DFT results

Task: estimate the DD-RSH-CAM result for tetragonal Mg5SeTe4 (#119).
Answer: calculated band gap 3.57 eV

Q: What does PBEsol give for orthorhombic MgGePAs (#24) (remark: doubtful)?
A: The ⟨ε_∞⟩ is 10.84 and the n_avg (long-wavelength limit, mean over directions) is 3.292.

Task: estimate the PET-MAD-S 1.6 (machine-learned potential) result for zinc-site mercury (HgZn) in tetragonal Ti3WZn2 (#123) (1 in 8).
Answer: ΔE_sub 0.41 eV

Task: estimate the r2SCAN+rVV10 result for a neutral mercury vacancy (VHg) in hexagonal MnHgSe2 (#194) (32-atom cell).
Answer: mean density of states in a window of roughly ±0.4 eV centred on E_F 0.242 states/eV per atom, spin polarization around the Fermi energy 61.66 %, total magnetization of the cell 24.06 μ_B and largest local spin magnetic moment μ_spin 3.362 μ_B

Q: What does HSE06 give for a neutral fluorine interstitial (F(i)) in cubic Rb2NaRuF6 (#225) (30-atom cell)?
A: The mean density of states in a window of roughly ±0.4 eV centred on E_F is 0.000 states/eV per atom, the total magnetization of the cell is 2 μ_B and the largest local spin magnetic moment μ_spin is 0.729 μ_B.

Q: What does PBEsol give for manganese-site vanadium in orthorhombic MnFePtNi5 (#47) (1 in 4)?
A: The mean density of states in a window of roughly ±0.4 eV centred on E_F is 0.886 states/eV per atom, the spin polarization around the Fermi energy is -20.94 %, the total magnetization of the cell is 33.31 μ_B and the largest local spin magnetic moment μ_spin is 3.383 μ_B.

Task: estimate the PBEsol result for monoclinic Nb2Cr3C2 (#12).
Answer: K_0 294 GPa

Task: estimate the HSE06 result for aluminum-site lead (PbAl) in monoclinic Cu2Al2S3Se (#5) (1 in 8).
Answer: ΔE_sub 3.29 eV

Task: estimate the PBEsol+DMFT result for monoclinic Ti4CrCN4 (#12) (remark: not the ground state).
Answer: largest local d moment surviving at long times in the paramagnet 2.222 μ_B and largest instantaneous d-electron local moment 2.631 μ_B

Task: estimate the r²SCAN result for indium-site cadmium (CdIn) in trigonal InAl5P3Sb3 (#156) (1 in 4).
Answer: lattice constant a 4.128 Å, c-axis length 20.68 Å, average distance from the dopant site to its 4 nearest neighbors 2.675 Å and change in cell volume per atom -0.591 %

Task: estimate the r2SCAN+D3(BJ) result for rhombohedral Sb10Se3 (#166).
Answer: lattice constant a 4.226 Å and c-axis length 73.92 Å

Task: estimate the r2SCAN+D3(BJ)-ATM+SOC result for hexagonal SrPdP (#187).
Answer: mean density of states in a window of roughly ±0.2 eV centred on E_F 0.433 states/eV per atom and mean Fermi velocity ⟨v_F⟩ 6.176 10⁵ m/s

Q: What does PBEsol give for the (11-20) surface of rhombohedral Sc2N (#166) (8.0 Å film)?
A: The surface formation energy is 1.81 J m⁻².

Q: What does MS2 give for cubic NbFeCoGa (#216)?
A: The mean density of states in a window of roughly ±0.4 eV centred on E_F is 0.466 states/eV per atom, the spin polarization around the Fermi energy is 93.24 % and the largest local spin magnetic moment μ_spin is 0.862 μ_B.

Task: estimate the r²SCAN result for rhombohedral Zr2TiVN4 (#160).
Answer: lattice constant a 3.114 Å, c-axis length 30.16 Å, volumetric mass density 6.635 g/cc, mean nearest-neighbor separation 2.176 Å and minimum distance between any two atoms 2.122 Å

Q: What does MACE-MPA-0 (machine-learned potential) give for Ru (R-3m)?
A: The mean atomic volume is 13.9 Å3/atom.
In the lab, Ru (P63/mmc) shows a volume of 13.57 Å³/atom (diffraction).